| crystal | space group | system | experiment | theory | remark | result |
|---|---|---|---|---|---|---|
| magnesium cadmium zinc sulfide (MgCdZn3S5) | R3m | (11-20) slab, 3.9 Å thick film | - | PBEsol | - | computed VBM–CBM gap 2.7 eV |
| cubic boron arsenide | - | - | band gap = 1.82 eV (cubic (zinc blende), single crystal, 300 K, UV-visible absorption) | AM05 | - | computed VBM–CBM gap 1.1 eV |
| Nb2CP MAX phase(11-20) | - | 6.5 Å thick film | - | PBEsol | - | electronic density of states near the Fermi level (within about 0.2 eV) 0.597 states/eV per atom |
| HfWN2 | P-6m2 | neutral Hf-on-W antisite, 36-atom cell, from the pure elements | - | PET-OMat-S (machine-learned potential) | - | E_f -2.9 eV |
| gamma-copper(I) chloride(110) | - | 16.8 Å thick film | - | PET-MAD-S 1.6 (machine-learned potential) | doubtful: the cells may differ in a second way, such as a distortion that only some of them made, so their differences needn't come from the stated change | surface energy σ -0.1 J/m² |
| AlBP2 | P-4m2 | - | - | HSEsol | - | computed max. energy gap near EF 1.276 eV; computed highest occupied to lowest unoccupied eigenvalue gap 1.276 eV |
| Nb3TaC2S4 | - | atomically thin sheet | - | PBEsol | - | electronic density of states near the Fermi level (within about 0.4 eV) 0.263 states/eV per atom; enthalpy of mixing from the two-dimensional end members Nb2CS2 and Ta2CS2 of the same structure type -1.935 meV per atom |
| tungsten titanium oxide (WTiO4) | Pmma | - | - | r²SCAN | - | E_form -2.6 eV per atom |